At the DFT-PBE level, a neutral Sb vacancy (V_Sb) (next to 4 Ga) in Al1 Ga2 P1 Sb2 [#156] (24-atom supercell, referenced to the pure elements) shows a ΔEf of 2.3 eV.
According to MACE-MPA-0 (machine-learned potential), the (101) face of dicobalt boride (Co2B) [#140] (thickness t = 6.5 Å) has a specific surface energy of 2.7 J m⁻².
At the DFT (LDA) level, the (11-20) face of yttrium cobaltite (YCoO3) [#167] (thickness t = 7.9 Å) shows a specific surface energy of 1.6 J m⁻².
According to optB88-vdW, a two-dimensional crystal of Se8 Ta1 Zr3 [#10] (2 monolayers) has a near-Fermi-level density of states (DOS, window half-width ≈ 0.2 eV) of 0.306 states/eV per atom.
According to PET-OMat-S (machine-learned potential), Ga4AlP4As [Imm2] has a lowest zone-center optical phonon frequency (negative if imaginary) of 68.06 1/cm.
According to DFT-PBEsol, ordered Al0.5In0.25Ga0.25Te0.75Se0.25 [#71] has a formation energy per atom of -0.3 eV atom⁻¹.
At the hybrid DFT (HSE06) level, the (001) face of manganese tungstate (MnWO4) [#13] (thickness t = 5.0 Å) shows an ionization energy of 7.3 eV.
At the DFT-PBE level, CuAu-I In0.5Al0.5As (biaxially strained by +2% in the (001) plane) shows a lattice parameter a of 4.290 Å and a unit-cell edge length c of 5.835 Å.
According to PET-OMAD-S (machine-learned potential), TiPdPt2Si3Ge [Pm] has a B0 of 156 GPa.
According to DFT (LDA), the (001) face of Li1 Zn1 [#227] (thickness t = 4.5 Å) has a specific surface energy of 1.0 J m⁻².
According to DFT-PBE, a neutral In-on-Te antisite defect (In_Te) (next to 2 Bi and 1 In) in a sheet of Bi1 In2 Sb1 Te6 (20-atom supercell, referenced to the pure elements) has a ΔEf of 1.1 eV.
At the DFT (LDA) level, Nb1 Ta5 [#10] shows a near-Fermi-level density of states (DOS, window half-width ≈ 0.4 eV) of 1.301 states/eV per atom.
At the DFT-PBE level, the (110) face of silver (Ag) [#225] (thickness t = 8.5 Å) shows a calculated E_gap of 0.0 eV. Experimentally, bulk Ag (Fm-3m) has a band gap of 0 eV (a metal, no gap).
According to DFT-PBEsol, Hf1 N3 Zr2 [#164] has a near-Fermi-level density of states (DOS, window half-width ≈ 0.4 eV) of 0.318 states/eV per atom.
At the DFT-PBEsol level, TaNbAs2SbP [Cm] shows a mean atomic volume of 18 A^3/atom.
At the DFT-PBEsol level, the (100) face of hafnium oxide (HfO2) [#29] (thickness t = 5.2 Å) shows an ionization energy of 7.4 eV.
At the PET-OMat-S (machine-learned potential) level, Li substituting for Zn in ScZnAlO4 [R3m] (under -3% of biaxial strain in the (0001) plane (on the ordered crystal's own axes), 1 in 4) shows a substitution energy E_sub of 0.3 eV.
According to DFT-PBE, the (0001) face of Au2 Cu9 Pt1 [#164] (thickness t = 6.4 Å) has a work function Φ of 4.8 eV.
At the DFT-PBEsol level, α-titanium(III) oxide shows a formation energy per atom of -3.0 eV atom⁻¹. When it is measured, the formation enthalpy is -1520.8 kJ/mol (298 K).
According to SCAN, Ga on the Si site (Ga_Si) (site 6 of 7) in C8 Nb1 Si7 [#156] (14.3% Ga doping) has a near-Fermi-level density of states (DOS, window half-width ≈ 0.4 eV) of 0.145 states/eV per atom.
According to DFT-PBEsol, the (110) face of C2 Ta1 V1 [#123] (thickness t = 4.3 Å) has a near-Fermi-level density of states (DOS, window half-width ≈ 0.2 eV) of 0.485 states/eV per atom.
According to DFT (LDA), the (001) face of ordered Ge0.5Si0.5O2 [#4] (thickness t = 14.1 Å) (remark: doubtful: it includes the strain energy of another functional's geometry) has a specific surface energy of 1.8 J m⁻².
At the DFT-PBEsol level, Ge on the Al site (Ge_Al) in scandium aluminate (ScAlO3) [#155] (site fraction 1/8) shows a substitution energy E_sub of 5.2 eV.
According to DFT-PBE, Ge5 Pb1 [#12] has a near-Fermi-level density of states (DOS, window half-width ≈ 0.4 eV) of 0.206 states/eV per atom.